DFT results

Task: estimate the LDA result for Ni.
Answer: elastic constant C$_{12}$ 217.8 GPa, elastic constant C$_{44}$ 167.9 GPa, maximum spin magnetic moment on a single atom 0.577 μB, isotropic Poisson ratio (VRH) 0.304, v$_L$ (polycrystal) 6.609 km/s and transverse acoustic velocity v$_T$ in polycrystalline form 3.507 km/s
Measurements on it find a C12 of 150 GPa (10 MHz pulse-echo), a C44 of 124 GPa (fcc, single crystal), an ordered moment of 0.62 μB (for Ni, neutron scattering), a Poisson's ratio of 0.31 (fcc), a longitudinal speed of sound of 5630 m/s (from measured elastic properties) and a transverse speed of sound of 3000 m/s (298 K).

Q: What does PBE give for Co (Fm-3m)?
A: The elastic constant C$_{12}$ is 184.8 GPa, the elastic constant C$_{44}$ is 144.5 GPa, the maximum spin magnetic moment on a single atom is 1.705 μB, the isotropic Poisson ratio (VRH) is 0.304, the v$_L$ (polycrystal) is 6.320 km/s and the transverse acoustic velocity v$_T$ in polycrystalline form is 3.351 km/s.
As measured, it has a C12 of 160 GPa (298 K), a C44 of 92 GPa (298 K) and a Poisson's ratio of 0.337 (β (fcc), 298 K). As measured, Co (cubic close-packed (fcc), nanocrystalline, Fm-3m) has an ordered moment of 1.8 μB (film, 21.6 nm, for Co, 300 K, SQUID magnetometry). As measured, Co (hcp, P63/mmc) has a longitudinal speed of sound of 5730 m/s (293 K) and a transverse speed of sound of 3037 m/s (polycrystal).